Simulation summary

α-GeTe (space group R3m), +1.6% biaxial strain in the (11-20) plane, other dimensions held | HSE06@PBE | calculated electronic band gap 0.6 eV; vs experiment: unstrained GeTe (R3m): optical gap 0.8 eV (crystalline, approximate absorption edge, probably Burstein-shifted above the true gap)
orthorhombic Hf4C3N (space group Cmmm) | GGA-PBE (remark: doubtful: it includes the strain energy of another functional's geometry) | formation energy from the elements -1.3 eV/atom
alpha-Ti | PET-OMAD-S (machine-learned potential) | lowest ω_opt(Γ) (< 0 if imaginary) 134.2 cm⁻¹
tetragonal SnSi2Ge3 (space group I-4m2) | GGA-PBEsol | bulk modulus B 70 GPa
Mg3Cd5Te8 (space group Amm2), Amm2 order with 54% unlike pairs | HSE06@PBE | calculated electronic band gap 1.9 eV
gamma-AlH3, biaxial ε∥ = -1.5%, (010) plane | PET-OMat-S+D3(BJ) (machine-learned potential) | strain energy 1.373 meV/atom | half-trace of the in-plane stress tensor (compression negative) -1.572 GPa
Mo2S3Se (space group P3m1), +1% uniaxial strain along [11-20] | DFT-LDA | strain energy 1.041 meV/atom | uniaxial tensile stress (negative in compression) 2.103 GPa
trigonal Ga2PAs (space group P3m1) | MACE-MPA-0 (machine-learned potential) | mean atomic volume 22 Å3/atom
monoclinic SnHg3Se2Te2 (space group Pm) | rVV10 | mean distance d_avg of the 3 nearest atoms from the Hg site 3.006 Å
rhombohedral Mg5STe4 (space group R3m) | r²SCAN | average electron effective mass 0.28 m_0
tetragonal YSc2N3 (space group I4/mmm) | GGA-PBEsol | mean atomic volume 12 Å3/atom
monoclinic Ba3Cd2As4 (space group C2/m), biaxial ε∥ = -1%, (100) plane | PBE+D3(BJ) | calculated electronic band gap 0.0 eV
B2 VRu (space group Pm-3m) | PET-OMat-S (machine-learned potential) | mean atomic volume 14 Å3/atom; vs experiment: volume 13.37 Å³/atom (diffraction)
tetragonal Hf2N (space group P42/mnm), biaxial ε∥ = +1.2%, (001) plane | SevenNet-l3i5 (machine-learned potential) | mean atomic volume 16 Å3/atom
trigonal Cd2ZnCl6 (space group P-3m1), +4.5% uniaxial strain parallel to [11-20] | PBE+D3(BJ) | mean atomic volume 24 Å3/atom
orthorhombic Mn2AlO4 (space group Imma), biaxial ε∥ = +1%, (001) plane | GGA-PBE | strain energy 1.638 meV/atom | half-trace of the in-plane stress tensor (compression negative) 2.465 GPa
trigonal Hf2TiN3 (space group P-3m1) | SevenNet-l3i5 (machine-learned potential) | mean atomic volume 11 Å3/atom
monoclinic MgCd4Zn3O8 (space group Pm), -1.2% uniaxial strain parallel to [001] | HSE06@PBE | calculated lowest direct bandgap 1.809 eV
orthorhombic SnS (space group Pnma) | r²SCAN (remark: doubtful: it relaxed to a cell whose proportions differ from the given one's by over 8%) | Voigt–Reuss–Hill shear modulus 18.28 GPa | E_Hill 44.38 GPa | Poisson's ratio (Hill) 0.214 | polycrystalline P-wave velocity 3.193 km s⁻¹ | polycrystalline transverse sound velocity 1.927 km s⁻¹; vs experiment: shear modulus 23.11 GPa (polycrystal, 97% dense, ultrasonic speeds), Young's modulus 39.6 GPa (ultrasonic pulse echo), Poisson's ratio 0.37 (ultrasonic pulse echo), longitudinal speed of sound 3715 m/s (ultrasonic pulse echo), transverse speed of sound 1701 m/s, or 1.701 km/s (ultrasonic pulse echo)
hexagonal CoAl7 (space group P-6m2) | EAM (force field) (remark: doubtful: it relaxed to a cell whose proportions differ from the given one's by over 8%) | single-crystal elastic constant C44 22.21 GPa | Poisson's ratio (Hill) 0.340
tetragonal RbAlF4 (space group P4/mmm) | GGA-PBE | formation energy from the elements -3.3 eV/atom
cubic VB (space group Fm-3m) | GGA-PBEsol | mean atomic volume 10 Å3/atom; vs experiment: VB (Cmcm): volume 9.16 Å³/atom (295 K, diffraction)
hexagonal CsNiCl3 (space group P63/mmc) | r²SCAN | calculated electronic band gap 2.3 eV; vs experiment: optical gap 3.51 eV (powder, diffuse reflectance)
α-Cs3Sb2Cl9 (space group P321), at 6 GPa | GGA-PBEsol | calculated electronic band gap 1.7 eV; vs experiment: Cs3Sb2Cl9 (P321) at ambient pressure: optical gap 2.96 eV (powder, diffuse reflectance)